Calculated properties

formula	space group	system	functional	remark	calculated minimum direct band gap [eV]	experiment
wurtzite GaN	P63mc	-	r²SCAN	-	2.37	band gap 3.4 eV (wurtzite, optical)
BaSn2S5	Pccn	-	r2SCANh	-	2.70	-
inyoite (CaB3O3(OH)5·4H2O)	-	-	r2SCAN0	-	8.00	-
KV2O4(IO3)3	Ima2	r2SCAN-optimized structure	r2SCANh	-	2.57	-
chalcopyrite ZnGeP2	I-42d	on the r2SCAN structure	r2SCAN0	-	2.82	smallest direct gap 2.39 eV (300 K, reflectance spectra)
rock salt nickel oxide	-	cell and ions relaxed in r2SCAN+U	r2SCANh	-	4.37	NiO (R-3m): band gap 4.0 eV (powder, O K-edge x-ray emission and absorption)
half-Heusler lithium zinc phosphide	-	-	optB88-vdW	-	1.45	-
half-Heusler HoNiSb	-	-	r2SCAN0	4f levels left out	2.20	-
KSb5S8	Pc	-	HSE06+D3	-	2.10	optical gap 1.82 eV (crystalline)
CdI2-type GeI2	P-3m1	-	HSE06+D3	-	2.49	band gap 2.59 eV (optical measurement)
defect chalcopyrite cadmium indium telluride	-	-	r2SCAN0	-	2.61	smallest direct gap 1.25 eV
chiolite (Na5Al3F14)	-	-	revPBE	-	6.57	-
ferberite (iron tungstate)	P2/c	-	HSEsol	-	2.19	-
CsVO3 (cesium metavanadate)	Pbcm	-	PBE0	it relaxed far from the starting structure	5.55	-
BiTeI (bismuth telluroiodide)	P3m1	after r2SCAN+rVV10 structural relaxation	G₀W₀@HSE06	-	1.97	BiTeI (P-3m1): band gap 0.38 eV
KIn(TeO3)2	Pnma	-	GGA-PBE	-	2.93	-
CaZn2P2	P-3m1	-	revPBE	-	1.00	-
NaCl (sodium chloride)	-	-	rVV10	-	4.89	optical gap 7.9 eV (lowest absorption peak)
Dy4GaSbS9	Aea2	on the r2SCAN structure	r2SCAN0	4f levels left out	4.09	band gap 2.58 eV (orthorhombic)
spinel mercury chromium selenide	-	-	HSE06+D3	D3 may have made this false	0.57	band gap 0.27 eV (4.2 K, optical absorption edge at liquid helium temperature)
omeiite (OsAs2)	-	r2SCAN-optimized structure	mBJ	-	1.14	-
RbAg2SbS4	P3221	-	HSE06+D3	-	2.00	-
KAg11V4O16	Pbca	r2SCAN-optimized structure	r2SCAN0	-	3.06	-
Mg2Si (magnesium silicide)	Fm-3m	r2SCAN-optimized structure	HSE	-	2.54	smallest direct gap 2.17 eV (roughly, at 77 K, by reflectivity)